First-principles data

Compound & Space group & System & Method & Remark & Calculated energy band gap [eV] & experimental value \\
\hline
Mg4TaNbN6 & Cm & +2.4% biaxial strain in the (100) plane & PBEsol & - & 2.77 & - \\
gray As & R$\bar{3}$m & - & HSE06 & - & 0.00 & As (grey amorphous): band gap = 1.2 eV (300 K) \\
2H-WS$_{2}$ & - & +1.5% biaxial strain in the (0001) plane, other dimensions held & DD-RSH-CAM & - & 1.42 & unstrained WS2 (2H, P63/mmc): band gap = 1.3 eV (bulk) \\
NiZnGe & Imma & - & SOGGA & - & 0.00 & - \\
ordered Al$_{0.4}$Sc$_{0.6}$N & C2/m & - & HSE06 & - & 1.57 & - \\
AgCd$_{2}$InO$_{4}$ & I$\bar{4}$2m & on the lattice of AgZn2InO4 & HISS & - & 1.37 & - \\
LaH$_{2}$I & R$\bar{3}$m & +3% shear strain between [11-20] and [1-100] & rSCAN & - & 2.55 & - \\
In$_{3}$GaAlP$_{5}$ & Cm & - & DD-RSH-CAM & - & 1.98 & - \\
Pd4Ni & C2/m & - & r²SCAN & - & 0.00 & - \\
Mg$_{3}$N$_{2}$ & R$\bar{3}$c & - & DD-PBE0 & - & 2.39 & Mg3N2 (Ia-3): band gap = 2.8 eV \\
Ta$_{2}$VRh & P4/mmm & - & rVV10 & - & 0.00 & - \\
InAl$_{2}$NP$_{2}$ & Imm2 & +1.5% biaxial strain in the (001) plane & HSE06 & - & 1.78 & - \\
ordered Ta$_{1.5}$Nb$_{0.5}$Mn & Fmm2 & - & PBEsol+DMFT & - & 0.00 & - \\
Ga$_{4}$N$_{3}$P & P3m1 & - & rSCAN & - & 0.00 & - \\
Sr3CaNi4C4 & I-42m & - & HSE06 & - & 0.00 & - \\
ordered ZnS$_{0.5}$Se$_{0.5}$ & P3m1 & +0.75% uniaxial strain along [0001] & HSE06 & - & 2.63 & - \\
CuNb$_{2}$O$_{6}$ & P$\bar{1}$ & - & TASK & not the ground state & 0.94 & CuNb2O6 (phase not stated): band gap = 1.9 eV (powder, p-type, solution combustion synthesis, calcined at 600 C) \\
Zr$_{2}$NbC & P$\bar{6}$m2 & - & HISS & - & 0.00 & - \\
TlSbF$_{6}$ & C2/m & +1% biaxial strain in the (001) plane & LDA & - & 4.06 & - \\
TaSi3Ge4 & R3m & - & HSE06 & - & 0.00 & - \\
YbCu2Si2 & I4/mmm & - & HSE06 & - & 0.00 & band gap = 0 eV (a metal, no gap) \\
Zr$_{6}$AgAuZn$_{4}$ & I4/mmm & - & PBEsol & - & 0.00 & - \\
ordered Mo$_{0.5}$W$_{1.5}$Ta & P4/mmm & - & r2SCAN+SOC & - & 0.00 & - \\
TiMo$_{2}$GaC$_{2}$ & P6$_{3}$/mmc & - & PBEsol & - & 0.00 & - \\
AgYO$_{2}$ & P6$_{3}$/mmc & - & HSE06 & - & 2.66 & - \\
Be$_{2}$Pb$_{2}$BiSb$_{3}$ & C2 & - & HISS & - & 0.00 & - \\
YPtAs & P$\bar{6}$m2 & - & r²SCAN & - & 0.00 & - \\
Ba$_{2}$IrO$_{4}$ & I4/mmm & +1% biaxial strain in the (110) plane, other dimensions held & SG4 & - & 0.00 & Ba2IrO4 (I4/mmm): band gap = 0.11 eV (film, 295 K, optical absorption edge) \\
BeCuInSe$_{3}$ & Cm & - & PBE0 & - & 2.07 & - \\
Nb3Ru4Cu & I4/mmm & - & HISS & - & 0.00 & - \\
AgCl$_6$Cs$_2$Ir & P-3m1 & - & evGW0@r2SCAN & - & 4.87 & - \\
AgGaTeS & I2$_{1}$2$_{1}$2$_{1}$ & - & evGW0@r2SCAN & - & 1.61 & - \\